DFT results

Calculations on La2Pa6As7 in Fm-3m, no. 225 with r2SCAN yield a highest magnetic moment on any atom of 0.88 μ_B, a μ_0M_s of 0.00 T, an abs(P(EF)) of 0.0 % and an energetic preference for ferromagnetism over the lowest-lying alternative ordering of -4 meV per magnetic atom.

With r2SCAN, we obtain for Er2Co2Pb in Cmmm (remark: 4f moments left out) a highest magnetic moment on any atom of 1.60 μ_B, a μ_0M_s of 0.00 T, an abs(P(EF)) of 0.0 % and an energetic preference for ferromagnetism over the lowest-lying alternative ordering of -57.1 meV per magnetic atom.

Calculations on PdHf2Te2 in I4/mmm, no. 139 with r2SCAN yield a highest magnetic moment on any atom of 0.25 μ_B, a μ_0M_s of 0.00 T, an abs(P(EF)) of 0.0 % and an energetic preference for ferromagnetism over the lowest-lying alternative ordering of -4 meV per magnetic atom.

Experimentally, CuF2 (P21/c) has an ordered moment of 0.75 μB (for Cu, at 1.9 K, by neutron diffraction, on a powder). Calculations on monoclinic CuF2 in P21/c, no. 14 with r2SCAN yield a highest magnetic moment on any atom of 0.74 μ_B, a μ_0M_s of 0.00 T and an energetic preference for ferromagnetism over the lowest-lying alternative ordering of -27 meV per magnetic atom.

With r2SCAN, we obtain for ZrVSi in I4/mmm, no. 139 a highest magnetic moment on any atom of 0.86 μ_B, a μ_0M_s of 0.00 T, an abs(P(EF)) of 0.0 % and an energetic preference for ferromagnetism over the lowest-lying alternative ordering of -11 meV per magnetic atom.

Calculations on Cr2BeB2 in P4/mbm, no. 127 with PBE yield a highest magnetic moment on any atom of 0.67 μ_B, a μ_0M_s of 0.43 T, an abs(P(EF)) of 38 % and an energetic preference for ferromagnetism over the lowest-lying alternative ordering of 16 meV per magnetic atom.

Calculations on TiMoRu2As2 in P21/m with r2SCAN yield a highest magnetic moment on any atom of 0.56 μ_B, a μ_0M_s of 0.06 T, an abs(P(EF)) of 8 % and an energetic preference for ferromagnetism over the lowest-lying alternative ordering of 8 meV per magnetic atom.

When Co2TiSi (Fm-3m) is measured, the saturation moment per atom is 0.49 μB (L2_1 Heusler, 5 K, SQUID magnetometry). With r2SCAN, we obtain for full-Heusler Co2TiSi a highest magnetic moment on any atom of 1.17 μ_B, a μ_0M_s of 0.50 T, an abs(P(EF)) of 100 % and an energetic preference for ferromagnetism over the lowest-lying alternative ordering of 144 meV per magnetic atom.